Calculated properties

When AlHf2NbO8 (space group I-4) is calculated with GGA-PBEsol, the CBM effective mass is 1.44 mₑ.

When CoAg2Al3 (space group P3m1) is calculated with GGA-PBEsol, the electronic density of states near the Fermi level (within about 0.2 eV) is 0.533 states/eV per atom, the spin polarisation of the electronic states near the Fermi level is -16.68 % and the maximum spin magnetic moment on a single atom is 0.520 μ_B.

We ran PBE+rVV10L on Sr₂TiTaO₆ (space group P4/mmm) (+1.5% [100] uniaxial strain) and found that its electronic density of states near the Fermi level (within about 0.2 eV) is 0.225 states/eV per atom.

We ran vdW-DF-C09 on Pd₂Au (space group Cmcm) (at 8 gigapascals) and found that its electronic density of states near the Fermi level (within about 0.2 eV) is 1.191 states/eV per atom.

We ran r2SCAN meta-GGA on Cd₄SeTe₃ (space group Cm) and found that its average volume per atom is 33.6 Å^3/atom.

When Cu₃Al₂ (space group C2/m) (+0.5% isotropic strain within the (001) plane) is calculated with GGA-PBEsol, the electronic density of states near the Fermi level (within about 0.2 eV) is 0.206 states/eV per atom.

When NbCo₂Al (space group P4/mmm) is calculated with GGA-PBE, the directionally averaged resistivity–mean free path product is 8.300 10⁻¹⁶ Ω m², the in-plane ρ0 × λ (⊥ c) is 8.159 10⁻¹⁶ Ω m², the ρ0 × λ (∥ c) is 8.598 10⁻¹⁶ Ω m², the Voigt-Reuss-Hill Poisson ratio ν_VRH is 0.295, the polycrystalline P-wave velocity is 6.415 km/s and the isotropic aggregate VS is 3.457 km/s.

When Nb₃Te₄ (space group P6₃/m) (-1% [11̄00] uniaxial strain) is calculated with GGA-PBE, the electronic density of states near the Fermi level (within about 0.4 eV) is 0.450 states/eV per atom, the total energy per atom referenced to zero strain is 0.550 meV per atom and the uniaxial tensile stress (negative in compression) is -0.670 GPa.

When Y₄Pd₄AlBi (space group P4/m) (+3% [100] uniaxial strain) is calculated with PW91, the electronic density of states near the Fermi level (within about 0.2 eV) is 0.605 states/eV per atom and the uniaxial tensile stress (negative in compression) is 2.086 GPa.

Experimentally, SrC2N2S2 (C2/c) has a volume of 19.12 Å³/atom (diffraction). We ran r2SCAN meta-GGA on SrC₂N₂S₂ (space group C2/c) and found that its average volume per atom is 19.2 Å^3/atom.

We ran GW (G₀W₀@PBEsol) on SnSiO₄ (space group Cmmm) (+2% (001) biaxial strain, out-of-plane dimension fixed) and found that its calculated smallest direct gap is 3.575 eV.

When Ba₃SnNb₂O₉ (space group P4/mmm) is calculated with GGA-PBEsol, the electronic density of states near the Fermi level (within about 0.4 eV) is 0.193 states/eV per atom.